formula; space group; system; functional; result; measured
RuO₂(1 0 0) surface; C2/m; film 6.9 angstroms in thickness; r²SCAN; calculated band gap 0.00 eV; bulk RuO2 (P42/mnm): band gap = 0 eV (a metal, no gap)
FeTi₂Si₂(0 1 0) surface; C2/m; film 7.5 angstroms in thickness; mBEEF; net moment 0.43 μB per atom; -